Simulation summary

At the r2SCAN level, a (110)-oriented GaRh2Nb2Sb surface (I-42d, tetragonal) (outermost layer GaRh2Nb2Sb, subsurface GaRh2Nb2Sb) shows an E_vac − EF of 4.16 eV. According to r²SCAN with HSE06 band edges, hydrogen in an interstitial position (H_i) in In6TeO12 (R-3, rhombohedral) (under the most favorable growth conditions for the defect) has an E_form (EF at midgap) of -0.40 eV. At the r2SCAN level, a (100)-oriented Zn2Na2Si2O7 surface (Ama2, orthorhombic) (outermost layer a half-occupied layer of Na, subsurface O, from the bulk band edges) shows a valence band maximum below the vacuum level of 6.00 eV. According to DD-RSH-CAM, a lanthanum-for-mercury substitution (La_Hg) in ZnHg3S4 (P-43m, cubic) has a (+1/0) charge transition level above the VBM of 1.28 eV and a (+1/0) charge transition level below the CBM of 0.00 eV. According to r2SCAN, a (01-1)-oriented Ge2O3F2 surface (P-1, triclinic) (outermost layer F (out of OF2), subsurface a half-occupied layer of Ge, OF (out of OF2) and O) has a surface energy of 0.45 J/m^2. According to r²SCAN+rVV10, Y2P (P-3m1, trigonal) has a total magnetic moment per atom of 0.00 μ_B/atom. At the r2SCAN level, a (001)-oriented IrMnLaGe2 surface (I-4m2, tetragonal) (outermost layer La, subsurface Ge and, on the other side, outermost layer Ge, subsurface MnIr) shows an average surface energy of the two slab faces of 1.39 J/m^2 and a mean direction-averaged surface stress (tensile positive) of 0.8 N/m. At the r²SCAN+U level, brannerite-type V2MnO6 (C2/m, monoclinic) shows an average volume per atom of 11.3 Å^3/atom. Measurements on V2MnO6 (C2/m) find a volume of 11.39 Å³/atom (diffraction). At the r2SCAN level, a (121)-oriented AlGdO3 surface (Imma, orthorhombic) (outermost layer 2 O, subsurface O) shows a filled surface-state level above Ev of 0.37 eV and a scalar surface stress ½ Tr f (positive if tensile) of 2.3 N/m. According to r²SCAN+rVV10 with HSE06 band edges, gallium on the silver site (Ga_Ag) in Ga2Ag2Te3Se (C2, monoclinic) (under the most favorable growth conditions for the defect) (remark: further charges may be stable) has a charge-state +2 formation energy (EF at the VB maximum) of 0.17 eV, a charge-state +1 formation energy (EF at the VB maximum) of 0.87 eV and a charge-state 0 formation energy (EF at the VB maximum) of 1.61 eV. According to r2SCAN, the (10-10) surface of K3Ta3O6(BO3)2 (P-62m) (ending in half a plane of O over K) has a surface energy of 1.13 J/m^2. At the r²SCAN+rVV10 with HSE06 band edges level, interstitial Hg in Hg3Se2Cl2 (I213) (in the growth that favours it most) (remark: further charges may be stable) shows an E_form (EF at midgap) of 0.58 eV. According to r2SCAN, a (011)-oriented Mg3Y2La3 surface (Immm, orthorhombic) (outermost layer a half-occupied layer of Mg, subsurface La and Y) has a surface energy of 0.89 J/m^2. According to r²SCAN+rVV10, the (103) surface of MgHg4Se5 (I-4m2) (ending in Hg over Se, Hg, Se, Hg, Se and Hg and, on the other side, ending in Se over Mg) has an average surface energy of the two slab faces of 0.56 J/m^2 and a mean direction-averaged surface stress (tensile positive) of -0.1 N/m. According to r2SCAN, a neutral La vacancy in La2MnZrS6 (P21/c) (La-rich) has an E_f of 8.21 eV. At the r2SCAN level, a (101)-oriented Sc2Ba3O6 surface (I4/mmm, tetragonal) (outermost layer ScO, subsurface O) shows a surface energy of 0.80 J/m^2.